DFT results

PBE+D3(BJ) run on AuI (space group P42/ncm), sheet, number of layers: 1 finished: electron affinity χ = 3.1 eV
DFT-r2SCAN run on HfSiTe (space group P4/nmm), (100) surface plane, 7.3 Å slab (remark: doubtful) finished: DOS near EF (about ±0.2 eV) = 0.304 states/eV per atom
DFT-PBE run on PdNi2 (space group P-3m1) finished: a-axis lattice constant = 2.641 Å, cell length c = 6.259 Å
DFT (LDA) run on Li2AgAu5 (space group C222) finished: mean Au–neighbor distance (12 nearest neighbors) = 2.800 Å
SevenNet-l3i5 (machine-learned potential) run on Ni6InSnBiSb (space group Pmm2) finished: enthalpy of formation = -0.1 eV atom⁻¹
DFT-PBE run on OsSbSe (space group P21/c), (001) surface, 8.9 Å film finished: E_vac − EF = 4.6 eV
PW91 run on Sr3CaHF7 (space group Amm2), neutral F-site vacancy (site 2 of 5), simulation box of 24 atoms finished: computed largest eigenvalue gap in the neighborhood of the Fermi level = 2.970 eV, computed E_LUMO − E_HOMO = 0.884 eV
DFT-PBE run on Si-XII finished: atomic volume = 18 A^3/atom [experiment: Si (Fd-3m): volume 20.02 Å³/atom (diffraction)]
DFT (LDA) run on In (space group P63/mmc), (0001) surface plane, 5.4 Å slab finished: DOS near EF (about ±0.2 eV) = 0.645 states/eV per atom
DFT-r2SCAN run on InS, sheet finished: electron affinity χ = 4.2 eV
SevenNet-0+D3(BJ) (machine-learned potential) run on ZrSiC2 (space group P3m1), neutral Zr antisite on the Si site (site 1 of 3), 36 atoms per supercell, pure elements as reference finished: formation energy = -0.6 eV
DFT-PBE run on NiAs-type CrTe (space group P63/mmc), (10-10) surface plane, 14.3 Å slab finished: surface energy σ = 0.4 J m⁻²
DFT-PBE run on Al2NP (space group P3m1), (11-20) surface plane, 5.2 Å slab finished: electron affinity χ = 3.9 eV
PET-OMat-S (machine-learned potential) run on Pt2Ni3Cu (space group P2/m) finished: atomic volume = 13 A^3/atom
HSEsol run on GeSb2Se4 (space group R3m) finished: computed minimum direct band gap = 0.489 eV
SevenNet-0 (machine-learned potential) run on BaHg (space group Pm-3m), neutral Hg self-interstitial, 32-atom supercell, Ba-rich conditions finished: formation energy = 2.0 eV
DFT-PBE run on MgZn2S3 (space group Cm), (010) surface, 17.2 Å film finished: IP = 5.9 eV
PBE0@PBE run on GaS, sheet finished: computed largest eigenvalue gap in the neighborhood of the Fermi level = 3.992 eV, computed E_LUMO − E_HOMO = 3.992 eV
DFT-r2SCAN run on Hf2SnSiO8 (space group I-4m2) finished: largest normal-mode wavenumber at the simulation cell's Brillouin-zone center = 958.0 cm^-1, energy of mixing ΔE_mix (reference states: HfSiO4 and HfSnO4, both in space group I41/amd) = 35.45 meV/atom
PBE+D3(BJ) run on HfZrS4 (space group C2/m), sheet, number of layers: 1 finished: cleaving energy = 0.4 J m⁻²
PET-OMAD-S (machine-learned potential) run on LiAsSe2 (space group Cc), (010) surface plane, 13.5 Å slab finished: surface energy σ = 0.2 J m⁻²
PET-OMat-S (machine-learned potential) run on ScGa2Al3N6 (space group Cm), neutral Sc antisite on the Ga site (site 1 of 2), 36 atoms per supercell, pure elements as reference finished: formation energy = -2.1 eV
HSE06@PBE run on BiSbTe3, sheet finished: electron affinity χ = 4.2 eV
DFT-PBE run on HfSiO4 (space group I41/amd), (110) surface plane, 7.0 Å slab finished: surface energy σ = 1.2 J m⁻²